Calculated properties

Task: estimate the DFT-r2SCAN result for SnO₂ (space group P3̄m1).
Answer: modulus of elasticity in shear 34 GPa and elastic modulus (E) 84 GPa
In experiments on SnO2 (P42/mnm), the shear modulus is 98 GPa (polycrystal, ultrasonic) and the Young's modulus is 263 GPa (298 K).

Q: What does DFT-PBEsol give for Lu4SiS3 (space group I4/mmm)?
A: The modulus of elasticity in shear is 64 GPa and the elastic modulus (E) is 158 GPa.

Task: estimate the DFT-r2SCAN result for MgCN₂ (space group R3̄m).
Answer: modulus of elasticity in shear 31 GPa and elastic modulus (E) 85 GPa

Task: estimate the r²SCAN+rVV10 result for Ga₈Te₁₂S₃ (space group C2/c).
Answer: modulus of elasticity in shear 22 GPa and elastic modulus (E) 54 GPa